Computed values

Task: estimate the DFT-r2SCAN result for orthorhombic sodium cobalt chromium oxide (Na$_2$CoCrO$_4$) (#74).
Answer: maximum local magnetic moment 2.40 μB, μ$_{0M}$ 0.00 T and energy change from FM to the most stable non-FM ordering -6.7 meV per magnetic atom

Task: estimate the DFT-r2SCAN result for orthorhombic sodium silver manganese telluride (NaAgMnTe$_2$) (#43).
Answer: maximum local magnetic moment 4.33 μB, μ$_{0M}$ 0.00 T and energy change from FM to the most stable non-FM ordering -70 meV per magnetic atom

Q: What does DFT-r2SCAN give for SrNi (P63/mmc)?
A: The maximum local magnetic moment is 0.47 μB, the μ$_{0M}$ is 0.01 T, the abs(P(E$_F$)) is 4 % and the energy change from FM to the most stable non-FM ordering is -11 meV per magnetic atom.

Q: What does r²SCAN+U+rVV10 give for orthorhombic cesium iron oxide (CsFeO$_2$) (#62)?
A: The maximum local magnetic moment is 3.65 μB, the μ$_{0M}$ is 0.00 T and the energy change from FM to the most stable non-FM ordering is -357 meV per magnetic atom.
Experimentally, CsFeO2 (Pbca) has an ordered moment of 3.9 μB (for Fe, neutron powder diffraction).

Task: estimate the r²SCAN+U result for tetragonal Ca$_3$Mn$_2$Si$_3$O$_{12}$ (#88).
Answer: maximum local magnetic moment 3.38 μB, μ$_{0M}$ 0.00 T and energy change from FM to the most stable non-FM ordering -2 meV per magnetic atom

Task: estimate the DFT-r2SCAN result for tetragonal intermetallic ScCoSn (#131).
Answer: maximum local magnetic moment 0.93 μB, μ$_{0M}$ 0.00 T, abs(P(E$_F$)) 0.0 % and energy change from FM to the most stable non-FM ordering -32 meV per magnetic atom

Task: estimate the DFT-r2SCAN result for La3Gd3AuBi2 (P-62m).
Answer: maximum local magnetic moment 7.41 μB, μ$_{0M}$ 1.08 T, abs(P(E$_F$)) 42 % and energy change from FM to the most stable non-FM ordering 34 meV per magnetic atom

Task: estimate the r²SCAN+U+rVV10 result for trigonal manganese chloride (Mn$_3$Cl$_5$) (#164).
Answer: maximum local magnetic moment 4.49 μB, μ$_{0M}$ 0.00 T and energy change from FM to the most stable non-FM ordering -105 meV per magnetic atom

Task: estimate the DFT-HSE06 result for orthorhombic potassium chromium bromide (KCrBr$_3$) (#62).
Answer: maximum local magnetic moment 3.58 μB, μ$_{0M}$ 0.31 T and energy change from FM to the most stable non-FM ordering 0.0 meV per magnetic atom

Q: What does DFT-PBE give for half-Heusler MnRhSb?
A: The maximum local magnetic moment is 3.54 μB, the μ$_{0M}$ is 0.69 T, the abs(P(E$_F$)) is 16 % and the energy change from FM to the most stable non-FM ordering is 57 meV per magnetic atom.
Experimentally, MnRhSb (F-43m) has a saturation moment per atom of 1.21 μB (C1_b half-Heusler).

Task: estimate the DFT-PBE result for tetragonal cesium iron titanium oxide (Cs$_2$FeTiO$_4$) (#82).
Answer: maximum local magnetic moment 3.12 μB, μ$_{0M}$ 0.00 T and energy change from FM to the most stable non-FM ordering -8.9 meV per magnetic atom

Task: estimate the DFT-r2SCAN result for cubic intermetallic YRu$_2$ (#227).
Answer: maximum local magnetic moment 0.20 μB, μ$_{0M}$ 0.07 T, abs(P(E$_F$)) 44 % and energy change from FM to the most stable non-FM ordering 3 meV per magnetic atom

Q: What does DFT-r2SCAN give for tetragonal intermetallic Fe$_2$Pt$_2$Al (#139)?
A: The maximum local magnetic moment is 3.04 μB, the μ$_{0M}$ is 0.00 T, the abs(P(E$_F$)) is 0.0 % and the energy change from FM to the most stable non-FM ordering is -16 meV per magnetic atom.

Task: estimate the DFT-r2SCAN result for CeNiGe3 (Cmmm).
Answer: maximum local magnetic moment 0.88 μB, μ$_{0M}$ 0.00 T, abs(P(E$_F$)) 0.0 % and energy change from FM to the most stable non-FM ordering -6 meV per magnetic atom

Task: estimate the r²SCAN+rVV10 result for triclinic CuSi(OH)$_6$ (#1) (remark: the magnetic order is undecided).
Answer: maximum local magnetic moment 0.72 μB, μ$_{0M}$ 0.12 T and energy change from FM to the most stable non-FM ordering 0.0 meV per magnetic atom

Q: What does DFT-r2SCAN give for hexagonal CsFeGeO$_4$ (#173)?
A: The maximum local magnetic moment is 3.70 μB, the μ$_{0M}$ is 0.00 T and the energy change from FM to the most stable non-FM ordering is -21 meV per magnetic atom.

Q: What does DFT-PBE give for Eu2RhSi (Amm2)?
A: The maximum local magnetic moment is 6.75 μB, the μ$_{0M}$ is 1.64 T, the abs(P(E$_F$)) is 41 % and the energy change from FM to the most stable non-FM ordering is 5 meV per magnetic atom.

Q: What does r²SCAN+rVV10 give for tetragonal barium iron copper phosphide (BaFeCu$_5$P$_2$) (#123)?
A: The maximum local magnetic moment is 2.78 μB, the μ$_{0M}$ is 0.00 T, the abs(P(E$_F$)) is 0.0 % and the energy change from FM to the most stable non-FM ordering is -93 meV per magnetic atom.

Task: estimate the DFT-r2SCAN result for CrVMoO6 (C2/m) (remark: the magnetic order is undecided).
Answer: maximum local magnetic moment 2.33 μB, μ$_{0M}$ 0.13 T and energy change from FM to the most stable non-FM ordering -4 meV per magnetic atom

Q: What does r²SCAN+U give for orthorhombic nickel cobalt oxide (Ni$_3$Co$_4$O$_9$) (#44)?
A: The maximum local magnetic moment is 2.70 μB, the μ$_{0M}$ is 0.00 T and the energy change from FM to the most stable non-FM ordering is -87 meV per magnetic atom.

Task: estimate the DFT-r2SCAN result for monoclinic lanthanum copper titanium oxide (La$_2$CuTiO$_6$) (#14).
Answer: maximum local magnetic moment 0.68 μB, μ$_{0M}$ 0.00 T and energy change from FM to the most stable non-FM ordering -5 meV per magnetic atom

Q: What does DFT-r2SCAN give for Zr2MnFe3 (R-3m)?
A: The maximum local magnetic moment is 2.88 μB, the μ$_{0M}$ is 0.91 T, the abs(P(E$_F$)) is 14 % and the energy change from FM to the most stable non-FM ordering is 58 meV per magnetic atom.

Task: estimate the DFT-r2SCAN result for hexagonal intermetallic MgMn$_2$ (#194).
Answer: maximum local magnetic moment 3.73 μB, μ$_{0M}$ 0.00 T, abs(P(E$_F$)) 0.0 % and energy change from FM to the most stable non-FM ordering -229.9 meV per magnetic atom

Q: What does r²SCAN+U give for trigonal francium iron tin oxide (FrFeSn$_2$O$_6$) (#162)?
A: The maximum local magnetic moment is 4.03 μB, the μ$_{0M}$ is 0.00 T and the energy change from FM to the most stable non-FM ordering is -2 meV per magnetic atom.

Q: What does DFT-r2SCAN give for orthorhombic intermetallic Hf$_2$Co$_2$In (#65)?
A: The maximum local magnetic moment is 0.87 μB, the μ$_{0M}$ is 0.00 T, the abs(P(E$_F$)) is 0.0 % and the energy change from FM to the most stable non-FM ordering is -23 meV per magnetic atom.

Task: estimate the r²SCAN+rVV10 result for orthorhombic intermetallic TiMn$_2$Pt$_3$Sn$_3$ (#44).
Answer: maximum local magnetic moment 4.05 μB, μ$_{0M}$ 0.45 T, abs(P(E$_F$)) 13 % and energy change from FM to the most stable non-FM ordering 19 meV per magnetic atom

Q: What does r²SCAN+rVV10 give for CrVI6 (Fdd2)?
A: The maximum local magnetic moment is 3.08 μB, the μ$_{0M}$ is 0.21 T and the energy change from FM to the most stable non-FM ordering is 6.5 meV per magnetic atom.

Q: What does r²SCAN+rVV10 give for orthorhombic rubidium manganese telluride (Rb$_2$MnTe$_2$) (#72)?
A: The maximum local magnetic moment is 4.31 μB, the μ$_{0M}$ is 0.00 T and the energy change from FM to the most stable non-FM ordering is -111 meV per magnetic atom.

Q: What does r²SCAN+rVV10 give for monoclinic PaUO$_4$Cl$_2$ (#11) (remark: the magnetic order is undecided)?
A: The maximum local magnetic moment is 0.84 μB, the μ$_{0M}$ is 0.08 T and the energy change from FM to the most stable non-FM ordering is 0.0 meV per magnetic atom.

Task: estimate the DFT-r2SCAN result for Cs2CuO2 (Immm) (remark: the magnetic order is undecided).
Answer: maximum local magnetic moment 0.40 μB and μ$_{0M}$ 0.00 T

Task: estimate the DFT-r2SCAN result for orthorhombic potassium nickel ruthenium fluoride (KNiRuF$_7$) (#74) (remark: the magnetic order is undecided).
Answer: maximum local magnetic moment 1.69 μB, μ$_{0M}$ 0.00 T and energy change from FM to the most stable non-FM ordering -3 meV per magnetic atom

Q: What does DFT-r2SCAN give for tetragonal barium ruthenium oxide (Ba$_3$Ru$_2$O$_7$) (#139) (remark: the magnetic order is undecided)?
A: The maximum local magnetic moment is 1.14 μB, the μ$_{0M}$ is 0.28 T, the abs(P(E$_F$)) is 76 % and the energy change from FM to the most stable non-FM ordering is 1 meV per magnetic atom.